Task: estimate the PBE+D3(BJ) result for CdHgAsF in P-6m2, #187.
Answer: formation enthalpy -0.62 eV per atom

Task: estimate the Stillinger-Weber (force field) result for CdHg2STe2 in P3m1, #156.
Answer: atomic volume 30.6 Å3/atom

When Fe3RhN (Pm-3m) is measured, the net moment is 1.66 μB/atom (from the saturation magnetisation).
Task: estimate the DFT (PBEsol) result for Fe3RhN in Pm-3m, #221.
Answer: total magnetic moment per atom 1.59 μ_B/atom

In the lab, unstrained MnB2 (P6/mmm) shows an ordered moment of 2.6 μB (powder, for Mn, neutron diffraction).
Q: What does DFT (LDA) give for manganese diboride (MnB2) in P6/mmm, #191 (-3% (0001) biaxial strain)?
A: The near-Fermi-level density of states (DOS, window half-width ≈ 0.4 eV) is 0.256 states/eV per atom and the largest single-site spin moment (m_max) is 2.316 μB.

In experiments on ZrO2 (tetragonal, P42/nmc) at ambient pressure, the band gap is 5.8 eV.
Q: What does hybrid DFT (HSE06) give for tetragonal zirconium dioxide (at a pressure of 3 GPa)?
A: The theoretical band gap is 5.70 eV.

When VO2 (tetragonal, P42/mnm) is measured, the formation enthalpy is -713 kJ/mol.
Q: What does DFT (LDA) give for rutile vanadium dioxide in P42/mnm, #136 (ferromagnetic) (remark: doubtful: it includes the strain energy of another functional's geometry)?
A: The formation enthalpy is -2.68 eV per atom.

Task: estimate the SevenNet-0 (machine-learned potential) result for GaMgInO4 in R3m, #160.
Answer: atomic volume 12.0 Å3/atom

Task: estimate the DFT (PBE) result for ordered Sn0.25Si0.75 in P3m1, #156 (biaxially strained by +1.6% in the (0001) plane, cell otherwise fixed).
Answer: strain energy per atom 6.077 meV/atom and ⟨σ∥⟩ (tension positive) 2.486 GPa

Task: estimate the PBE+U result for Fe2Mn2O7 in Fdd2, #43.
Answer: atomic volume 13.1 Å3/atom

Q: What does DFT (LDA) give for BaBiO2Cl in Cmcm, #63 (+2% (001) biaxial strain)?
A: The lowest zone-center optical phonon frequency (negative if imaginary) is 73.91 cm⁻¹.

Task: estimate the DFT (PBEsol) result for Cr4Sn2CN in P-3m1.
Answer: ρ 7.886 g/cc, nearest-neighbor distance averaged over all atoms 2.181 Å, cell length a 3.046 Å, lattice parameter c 12.35 Å and mean bond length between the Cr site and its 3 nearest neighbours 1.978 Å

Task: estimate the DFT (PBE) result for a nanosheet of SbNbC2 (uniaxial strain εyy = -2.4%, y in-plane and ⊥ shortest lattice vector) (remark: doubtful).
Answer: E_vac − E_CBM 5.20 eV